According to r2SCAN+rVV10, monoclinic CsBi5S8 (C2/m) has a static ε_r of 52.
At the r2SCAN meta-GGA level, BaZnO2 (P3121) shows a static ε_r of 14.
At the r2SCAN meta-GGA level, HfTiO4 (Cmm2) shows a static ε_r of 34. As measured, HfTiO4 (alloy, Pbcn) has a static permittivity of 33 (293 K, dielectric measurement at 1 kHz).
At the r2SCAN meta-GGA level, rhombohedral sodium tantalate (R3c) shows a static ε_r of 87. Measurements on NaTaO3 (Pnma) find a static permittivity of 113.8 (polycrystal, microwave measurement at 3.52 GHz).
According to r2SCAN+D4, orthorhombic ScSeI (Pmmn) has a static ε_r of 12.
At the r2SCAN meta-GGA level, aluminum antimonide shows a static ε_r of 12. Experiment gives it a static permittivity of 11 (300 K).
According to r2SCAN meta-GGA, triclinic NaTbSi2O6 (P-1) has a static ε_r of 8.
According to HSE06 hybrid DFT, monoclinic rubidium hexatitanate (C2/m) has a static ε_r of 38.
According to r2SCAN+rVV10, tetragonal Al2SeS4 (I4/m) has a static ε_r of 22.
According to r2SCAN+rVV10, trigonal ZrSnS4 (P-3m1) has a static ε_r of 21.
According to r2SCAN meta-GGA, rhombohedral LiSnP (R3m) has a static ε_r of 13.
At the r2SCAN+rVV10 level, orthorhombic BaI2 (Pnma) shows a static ε_r of 10.
According to r2SCAN meta-GGA, hexagonal potassium tetratungstate (P6) has a static ε_r of 29.
According to DFT (PBEsol), RbTi2N3 (P-3m1) has a static ε_r of 101.
According to r2SCAN meta-GGA, orthorhombic BeSiS (Pnma) has a static ε_r of 9.
At the r2SCAN+rVV10 level, triclinic NaNbBr3Cl5 (P1) shows a static ε_r of 13.
At the r2SCAN meta-GGA level, orthorhombic Cs2HfO3 (Cmcm) shows a static ε_r of 12.
According to r2SCAN meta-GGA, anti-Ruddlesden-Popper Sr4P2O (I4/mmm) has a static ε_r of 36.
According to r2SCAN+rVV10, orthorhombic Li2Si5O11 (Aem2) has a static ε_r of 5.
According to r2SCAN+rVV10, orthorhombic sodium hexafluorostannate (Fddd) has a static ε_r of 4.
At the r2SCAN+rVV10 level, triclinic Na3Ge2Cl7 (P1) shows a static ε_r of 10.
At the r2SCAN meta-GGA level, orthorhombic Pb2SnF6 (Aem2) shows a static ε_r of 29.
At the r2SCAN+rVV10 level, trigonal strontium hexaborate (P31) shows a static ε_r of 7.
According to r2SCAN meta-GGA, NaLiSO4 (I-4) has a static ε_r of 6.
At the r2SCAN meta-GGA level, orthorhombic lithium sulfide (Pnma) shows a static ε_r of 14.
At the r2SCAN+rVV10 level, NaSiBO4 (R3c) shows a static ε_r of 5.
At the r2SCAN meta-GGA level, tetragonal BaScO2F (P4/mmm) shows a static ε_r of 60.
According to r2SCAN meta-GGA, orthorhombic BaBiO2Cl (Cmcm) has a static ε_r of 12.
At the r2SCAN+rVV10 level, KLi5Se3 (P3m1) shows a static ε_r of 14.
At the r2SCAN+rVV10 level, monoclinic thallium metavanadate (Cm) shows a static ε_r of 28.
According to r2SCAN+rVV10, tetragonal potassium tetrachloropalladate(II) (P4/mmm) has a static ε_r of 4.
According to r2SCAN meta-GGA, SrLa4Ti4O15 (P3c1) has a static ε_r of 61. When SrLa4Ti4O15 (phase not stated) is measured, the static permittivity is 43.7 (ceramic, at microwave frequencies).